Simulation summary

| Formula | Space group | System | Method | Remark | Result | experimental value |
|---|---|---|---|---|---|---|
| trigonal NbTiLaO$_{6}$ | P-31c | - | SevenNet-l3i5 (machine-learned potential) | - | polycrystalline shear modulus in the Voigt-Reuss-Hill approximation 53.02 GPa; Hill-averaged Young's modulus 140.3 GPa; elastic constant C$_{11}$ 248.8 GPa; elastic constant C$_{12}$ 124.4 GPa; elastic constant C$_{13}$ 87.40 GPa; elastic constant C$_{33}$ 151.2 GPa | - |
| rhombohedral InKSe$_{2}$ | R-3m | - | HSE | - | volume 27.4 Å^3/atom | InKSe2 (C2/c): volume 31.17 Å³/atom (diffraction) |
| hexagonal HfN | P6$_{3}$/mmc | initial structure: P63/mmc | vdW-DF-cx | doubtful | Fermi velocity averaged over the Fermi surface 5.001 10⁵ m/s | - |
| hexagonal CuHf$_{6}$TeSe | P-6 | - | SevenNet-l3i5 (machine-learned potential) | - | B$_{0}$ 105 GPa | - |
| monoclinic Ti$_{2}$Ga$_{2}$O$_{7}$ | C2/m | - | HSE | - | ρ$_{calc}$ 4.372 g/cm³; nearest-neighbor distance averaged over all atoms 1.831 Å; lattice parameter a 6.291 Å; b lattice parameter 8.381 Å; c-axis lattice parameter 5.134 Å; angle β between the conventional lattice vectors a and c 103.0 ° | - |
| WAlF6 | Fm-3m | - | MACE-MPA-0 (machine-learned potential) | - | volume 15.3 Å^3/atom | - |
| tetragonal RhIrFe$_{4}$Si$_{2}$ | P-4m2 | - | r²SCAN | - | density of states within about 0.2 eV of the Fermi energy 0.379 states/eV per atom; spin polarisation near the Fermi level 14.88 %; largest local spin magnetic moment μ$_{spin}$ 3.034 Bohr magnetons | - |
| monoclinic CaSrTeO$_{5}$ | Cm | - | r²SCAN | - | calculated minimum direct band gap 3.522 eV | - |
| trigonal Rb$_{2}$SnPbAsBi | P3m1 | 50% unlike-species pairs, P3m1 ordering | HSE | - | formation enthalpy -0.32 eV per atom | - |
| cubic PtFeMnTi | F-43m | - | rVV10 | - | lowest zone-centre optic mode frequency (negative when imaginary) 172.6 cm-1 | - |
| orthorhombic V$_{2}$TiHfN$_{4}$ | Pmm2 | [001] axis strained uniaxially by -0.8% | r²SCAN | - | calculated bandgap 0.00 eV | - |
| tetragonal AlAuGeSe$_{4}$ | I-4 | - | DFT-LDA | - | elastic constant C$_{13}$ 40.05 GPa; elastic constant C$_{33}$ 67.63 GPa; elastic constant C$_{44}$ 24.64 GPa; Voigt-Reuss-Hill Poisson ratio ν$_{VRH}$ 0.319; aggregate compressional wave velocity V$_{P}$ 3.440 km/s; v$_{t}$ (polycrystal) 1.772 km/s | - |
| rhombohedral TaBiBa$_{2}$O$_{6}$ | R-3 | shear strain of +3.6% between the [1-100] and [0001] directions | r²SCAN | doubtful | direction-averaged hole mass m$_{h}$ (harmonic mean) 0.407 m0 | - |
| pyrite-type MgSe$_{2}$ | - | - | MACE-MPA-0 (machine-learned potential) | doubtful: it includes the strain energy of another functional's geometry | formation enthalpy -0.82 eV per atom | - |
| trigonal Pb$_{5}$Si$_{10}$C | P3m1 | - | HSE | - | density of states within about 0.4 eV of the Fermi energy 0.158 states/eV per atom | - |
| monoclinic GaAlTeSSe | Pc | shear strain of +3.38% between the [100] and [010] directions | GLLB-SC | - | direction-averaged hole mass m$_{h}$ (harmonic mean) 0.559 m0 | - |